| Compound | Symmetry | System | Theory | Remark | Result | expt. |
|---|---|---|---|---|---|---|
| the gas-phase dissociative ionization e⁻ + Zr(OtBu)3 → Zr(OtBu)2 + OtBu⁺ (rearranged) + 2 e⁻ | - | - | r2SCAN-D4//ωB97X-D3(BJ) | not checked against measurements | 0 K thermochemical threshold energy 11.10 eV | - |
| CaPt5 intermetallic | No. 191 | r2SCAN structure | r2SCAN + SOC + Boltzmann transport with a constant relaxation time | the same calculation in r2SCAN missed its lab check on Hall coefficients for a constant mean free path; the mean Hall coefficient's sign depends on the scattering that is assumed | initial slope dρ_H/dB of the ordinary Hall resistivity for B ∥ a at 295 K (negative if electron-like) 1.88 ×10⁻¹⁰ m³/C; normal Hall coefficient at 295 K in a weak magnetic field parallel to c (negative for n-type conduction) 1.62 ×10⁻¹⁰ m³/C; directionally averaged low-field Hall coefficient R0 at T = 295 K 1.79 ×10⁻¹⁰ m³/C | - |
| hydroxylated α-cristobalite SiO2(101) (single silanols, 4.9 OH/nm²) | - | reaction O-H* + TiBr4 → O-TiBr3* + HBr (first ligand exchange), 1.63 nm² cell | HSE06-D3(BJ)//r2SCAN+rVV10 with a ωB97M-V cluster correction | not checked against measurements | energy of adsorption of the unreacted species (exothermic taken as negative) -0.83 eV; reaction energy with reactants and products at infinite separation -0.52 eV; energy of reaction with all products still adsorbed, relative to the isolated reactants -0.91 eV; desorption energy of the gas-phase product 0.39 eV | - |
| monolayer NbOBr2 (NbOI2 type) | - | at -2% strain along the metal-oxygen chain axis with the other axis held, relaxed from a polar start | PBEsol | not checked against measurements; it has no polar well | VBM energy with the top-side vacuum level set to zero -5.675 eV; CBM energy referenced to the top-surface vacuum level -4.959 eV | - |
| the gas-phase dissociative electron attachment e⁻ + Bi(OH)3 → Bi(OH)2 + OH⁻ | - | - | B2GP-PLYP-D3(BJ)//ωB97X-D3(BJ) | not checked against measurements | 0 K thermochemical threshold energy 1.63 eV | - |
| bulk MnCl2 | R-3m | etch reaction MnCl2(s) + NH3(g) → MnCl2(NH3)(g) | ωB97M-V//r2SCAN+rVV10 | only r2SCAN+rVV10 has a lab check's verdict | energy of the overall reaction per atom removed 1.37 eV | - |
| underdense amorphous InGaZnO4 of density 5.53 g/cm³ | - | In atom (bonded to 5 O at 2.03 to 2.17 Å), defect-free, quenched sample 4 | HSE06 on r2SCAN geometries | such values missed their lab check, which had only other elements; a learned potential made the glass; the sign means little, as η is near 1 | indium-115 quadrupolar coupling C_Q 220 MHz | - |
| alpha-MoSi2 | - | Li_{Mo} center | PBEsol | not checked against measurements | relaxation volume 1.0 Å3; strain derivative of the formation energy under tensile biaxial strain in the (001) plane -20 meV/%; strain derivative of the defect formation energy under uniaxial tension along [100] -8 meV/% | - |
| unpassivated silicon (100) in the p(2×2) tilted-dimer structure | - | C atom (in C3H9Si; bonded to 3 H and Si; one of 3 alike) of reacted SiMe3(NHSiMe3) (split into C3H9Si (on Si) and C3H10NSi (on Si)), coverage 0.85 per nm² | r2SCAN on r2SCAN+rVV10 geometries | other products may be lower | net Bader charge of the carbon atom in the ground state -0.64 e; C Bader charge (core-hole state, incl. hole charge) -1.41 e; adsorbate's uptake of Bader electrons in response to core ionisation (overstates the charge transfer) 0.54; range (max − min) of C 1s shifts over like atoms in the initial-state approximation 0.07 eV | - |
| aqueous oxidation of the Si-Si bond of Si(SiH3)2(OH)-SiH3 (a cluster model of silicon) by H2O2 with F⁻ | - | 3 further explicit waters, etchant at 1 mol/L, its parts already together, multistep oxidation | r2SCAN-D4/SMD//B3LYP-D4 | this method missed its lab check | Gibbs free energy of the reactant complex relative to the separated reactants at 25 °C 3.0 kJ mol⁻¹; free energy of TS1 (Si–O formation with H transfer) relative to the isolated reactants at 25 °C 51.9 kJ mol⁻¹; ΔG (separated reactants → intermediate, bond uncleaved, T = 25 °C) 49.8 kJ mol⁻¹; ΔG‡ of TS2 for Si–O formation with Si–Si cleavage, O–O cleavage and H transfer at 25 °C, measured from the separated reactants 46.6 kJ mol⁻¹; free energy of the product complex with respect to the isolated reactants at 25 °C -492.2 kJ mol⁻¹ | - |
| vanadium aluminum carbide (V2AlC) | No. 194 | - | PBEsol on rescaled r2SCAN geometries | - | enthalpy of formation -0.58 eV per atom | formation enthalpy = -188 kJ/mol, or -0.488 eV per atom (give or take 0.037, at 298 K, from a reaction's equilibrium temperature) |
| bare Ru(0001) surface | - | reaction MoCl5 → MoCl4* + Cl* at a full inhibitor layer of butanethiol (bound by BuSH → C4H9S* + ½ H2; 5.7 per nm²), 1.57 nm² cell, gas at 10 Pa | transition-state theory on optB88-vdW//r2SCAN+rVV10 | not checked against measurements; each molecule is taken to wait as the bound ion; from a constrained structure, not a true saddle; its electronic state is in doubt; the adsorbed precursor is ionized, so this holds only at about one per cell; the inhibitors move aside, over an unknown barrier; the top may be a constrained point on the way into the layer; with estimated vibrations | log10 of the net rate per site in s⁻¹ at 250 °C, ignoring competing reactions -13.6; log10 of the net rate per site in s⁻¹ at 400 °C, ignoring competing reactions -10.1; log10 of the net rate per site in s⁻¹ at 550 °C, ignoring competing reactions -8.4 | - |
| gas-phase EI fragmentation pathway CH3CHFCH3 + e⁻ → [CH3CHF]⁺ + CH3 + 2e⁻ | - | parent molecule: 2-fluoropropane | r2SCAN-D4//ωB97X-D3(BJ) | - | 0 K thermochemical threshold energy 11.46 eV | - |
| gaseous GeMe3 | - | name: trimethylgermanium | ωB97M-V//ωB97X-D3(BJ) | - | Ge 4p AO contribution to the excess-electron MO (optimized anion) 56 %; Ge 4s AO contribution to the excess-electron MO (optimized anion) 20 %; C 2p AO contribution to the excess-electron MO (optimized anion) 11 %; H 1s AO contribution to the excess-electron MO (optimized anion) 8 %; rms radius of the added electron's orbital at the anion equilibrium geometry 2.0 angstrom | - |
| O vacancy with added H near the amorphous Al2O3/amorphous InGaZn4O7 interface | - | 0.7 Å into the amorphous Al2O3 from interface 1 | HSE06 | one site in one model; one charge is only metastable; the passivant doesn't stay bonded at the defect; includes a wider rearrangement of the stack; its depth differs with its charge; this method missed its lab check | +3/+2 trap level above the valence band edge of amorphous InGaZn4O7 4.67 eV; +3/+1 trap level above the valence band edge of amorphous InGaZn4O7 2.91 eV | - |
| 4H-SiC | P63mc | Ni on C's site, 4H polytype, quasi-cubic (k) C site, charge +2, Ni relaxed off the site, like an interstitial beside a vacancy, no free-carrier scattering, 1e20 defects/cm³, averaged over directions | HSE06 (partly with r2SCAN force constants) + T-matrix and Boltzmann transport | the same calculation in r2SCAN missed its lab check on dopants that give free carriers; from a small supercell, whose images affect the defect strongly | lattice thermal conductivity at 300 K with defect scattering from the mass difference only 243 W/(m K) | - |
| O interstitial in amorphous In-Zn-O (In:Zn = 5:1) | - | at a site where it rests at charge 0 as a peroxide ion, with O bonded to In at 2.16 Å, In at 2.24 Å, and O bonded to In at 2.16 Å, In at 2.28 Å | HSE06 | a learned potential made the glass; not checked against measurements, and a related check on crystals missed; a single hole may be bound too weakly; one site in one model; includes a lasting rearrangement of the glass | correlation energy U -0.91 eV | - |
| V_O defect in the interface region of Al2O3 on GaN(0001) | - | 3.6 Å into the amorphous Al2O3 from interface 1, the Ga face, (0001), of GaN against Al2O3, at a site bonded to 3 Al | TASK | one site in one model; a lower structure may be missing; the same calculation in HSE06 missed its lab check | Hubbard U of the defect level, U_eff, with q = +1 as the middle charge state -0.03 eV | - |
| single silicon atom on the (111) face of nickel | - | - | RPBE | not checked against measurements | adsorption energy relative to the free atom (negative = bound) -4.692 eV | - |
| gaseous RuOCl4 | - | name: tetrachlorooxoruthenium | B2GP-PLYP-D3(BJ)//ωB97X-D3(BJ) | not checked against measurements | vertical ionization energy 10.42 eV; adiabatic ionization energy (rearranged cation) 10.69 eV; EA_vert 3.43 eV; EA_ad 4.23 eV; anion vertical detachment energy 4.37 eV | - |
| Ir | Fm-3m | interstitial He at the 1/2⟨110⟩ 60° dislocation, Burgers vector 1/2⟨110⟩, line along ⟨110⟩, glide plane (111), one defect per 8.1 Å of line | RPBE on PBEsol geometries | the same calculation in r2SCAN missed its lab check in other metals | Eb to the dislocation, positive if attractive 2.88 eV | - |
| BH3* + F* → BH2* + HF* on Mo(110) (7.1 F/nm² precoverage) | - | 1.12 nm² cell | harmonic transition-state theory on r2SCAN+rVV10//rev-vdW-DF2 | the same calculation in rev-vdW-DF2 missed its lab check on clean surfaces' barriers; the layer rearranges into a higher form than its reference, and a lower one may exist; an adsorbed state may be short-lived | log10 kb (s⁻¹ per site, unit coverages) at 300 °C 8.6 | - |
| monoclinic HfO2 | No. 14 | Au_{Hf} center, charge 0, spin 1/2, about C1 symmetry, nucleus: Hf with 7 O at 2.07 to 2.16 Å, 2.07 Å from the atom with the most spin | PBEsol on HSE06 geometries | this charge is never the stable one; the isotropic part lacks core polarization | Hf-177 isotropic HFCC -19.9 MHz; dipolar ¹⁷⁷Hf hyperfine coupling constant T (A∥ = a_iso + 2T) 0.52 MHz | - |
| dissociation of adsorbed SiH2Br into SiH2* and Br* on Si-terminated TaSi2(10-12) | - | - | RPBE//rev-vdW-DF2 | - | activation barrier relative to the adsorbed reactant 0.17 eV | - |
| EtOH adsorbed on amorphous Si3N4 with 4.3 NH2 and 4.3 NH per nm² | - | coverage 0.86 per nm², intact | r2SCAN+rVV10 | one small patch, and a learned potential made the glass; the surface is metastable, as it has a lower form | adsorbate net charge from Bader analysis -0.05 e; adsorption-induced vacuum level shift 0.03 eV | - |
| P42/nmc-phase HfO2 whose cation sites are 6.25% Sc and whose O sites are 1.56% vacant, the vacancies compensating the dopant | - | stress-free, one quasi-random Hf30Sc2O63 cell | HSE06 | not checked against measurements | min(apc, bpc, cpc) 5.059 angstrom; intermediate pseudocubic lattice constant 5.059 angstrom; pseudocubic long-axis length 5.163 angstrom | - |
| oxidative attack of H2O2 on the Ge–Si bond of the Ge(OH)3–SiH3 cluster model of SiGe in water | - | 3 further explicit waters, etchant at 1 mol/L, multistep oxidation | PBE0-D3(BJ)/SMD//B3LYP-D4 | this method missed its lab check; in ωB97M-V/SMD it lies below a neighboring minimum, so is no barrier from that side | free-energy change at 25 °C on going from the separated reactants to the fourth transition state (in which Si–O breaks and H is transferred) 31.1 kJ mol⁻¹ | - |
| titanium aluminum nitride (TiAlN2) | No. 141 | lithium interstitial migration, an ordered alloy | r2SCAN | - | q_Bader(Li) at the transition state 0.79 e; Li magnetic moment at the saddle point 0.0 μB; defect relaxation volume in the saddle-point configuration 11.0 Å3; shortest Li-N interatomic distance at the saddle point 1.72 angstrom; shortest Li-Al interatomic distance at the saddle point 1.86 angstrom; shortest Li-Ti interatomic distance at the saddle point 2.05 angstrom | - |
| fluorinated α-Al2O3(0001), with 15.3 bridging F per nm², after replacing 1.5 O per nm² by 2 F each | - | reaction O(surface) + F2(g) → 2 F(surface) + 1/2 O2(g), 1.37 nm² cell | r2SCAN+rVV10 | not checked against measurements; a rebuilt layer, which a real surface needn't reach | mean differential reaction energy over the range from zero to this coverage -3.31 eV | - |
| cluster of 6 Ta atoms on freestanding single-layer MoS2 with one S vacancy per 16 top-layer S sites | - | lowest form found, unreacted with the surface | HSE06+D3(BJ)//r2SCAN+rVV10 | the same calculation in r2SCAN+rVV10 missed its lab check; rests on an intact structure that is metastable against reacting with the surface | energy released per atom on forming the adsorbed cluster from free gas-phase atoms (positive if exothermic) 6.18 eV | - |
| Si-H bond oxidation by aqueous peracetic acid (Si cluster model Si(SiH3)2(OH)-H) | - | 3 further explicit waters, etchant at 1 mol/L, multistep oxidation | ωB97M-V/SMD//B3LYP-D4 | this method missed its lab check; the change with temperature is unreliable | ΔG‡ at 80 °C (maximum rise in G from the reactants or any prior minimum) 108.0 kJ mol⁻¹; log10 of the reaction rate per bond in 1/s from the Eyring equation at 80 °C with 1 M etchant -3.1 | - |
| bare InP(110) | - | surface P atom (bonded to 3 In, and to Hf of the adsorbate; 0.4 Å below the adsorbate-free surface's top heavy atom) beside intact adsorbed HfCl4, coverage 0.68 per nm² | HSE06 ΔSCF on r2SCAN+rVV10 geometries | its lab check passed, but had no case like this | EB(P 2p3/2) (adsorbate-free surface E_vac = 0, calibrated to one experimental line) 133.68 eV; binding energy offset of the phosphorus 2p3/2 photoemission peak from the substrate's own peak 0.34 eV | - |